Li3Sb (Fm-3m), under biaxial strain of +3% in the (001) plane / DFT (PBEsol) / cell volume per atom: 17.6 Å³/atom; vs experiment: unstrained Li3Sb (Fm-3m): volume = 17.64 Å³/atom (diffraction)
Sr2PtPd3 (R-3m), under biaxial strain of +1.6% in the (10-10) plane / hybrid DFT (HSE06) / cell volume per atom: 20.6 Å³/atom
CuGePS (R3m) / HSEsol / cell volume per atom: 18.4 Å³/atom
As4Se3 (R-3m), P = 4.5 GPa / DFT (LDA) / cell volume per atom: 19.9 Å³/atom
BaB2ZrO6 (R-3) / PET-MAD-S 1.6 (machine-learned potential) / cell volume per atom: 13.1 Å³/atom; vs experiment: BaB2ZrO6 (R3c): volume = 13.07 Å³/atom (diffraction)
LiSrCuF6 (P312), uniaxial [1-100] strain of +2.25% / SevenNet-0 (machine-learned potential) / cell volume per atom: 13.8 Å³/atom
SrS2 (I4/mcm) / DFT (LDA) / cell volume per atom: 22.4 Å³/atom
ordered Cd0.375Zn0.625O (P3m1) / DFT (r2SCAN) / cell volume per atom: 13.3 Å³/atom
Y3RhAl3Sn2 (P-62m) / MS2 / cell volume per atom: 21.5 Å³/atom
ordered In0.5Ga0.5BN2 (I-42m), under biaxial strain of +0.8% in the (110) plane / DFT (r2SCAN) / cell volume per atom: 9.3 Å³/atom
Zr2PbO2 (I4/mmm) / TM / cell volume per atom: 16.2 Å³/atom
In7P2As3Sb2 (R3m), -2.25% uniaxial strain along [1-100] / hybrid DFT (HSE06) / cell volume per atom: 29.1 Å³/atom
half-Heusler ErPtBi / DFT (r2SCAN) / cell volume per atom: 24.8 Å³/atom
La3GaO (Pm-3m) / LDA+U / cell volume per atom: 23.5 Å³/atom
BaAs2 (P2_1/m) / DFT (PBEsol) / cell volume per atom: 27.7 Å³/atom; vs experiment: BaAs2 (Pc): volume = 28.99 Å³/atom (diffraction)
Ba2SrNP (P4/mmm) / hybrid DFT (HSE06) / cell volume per atom: 29.3 Å³/atom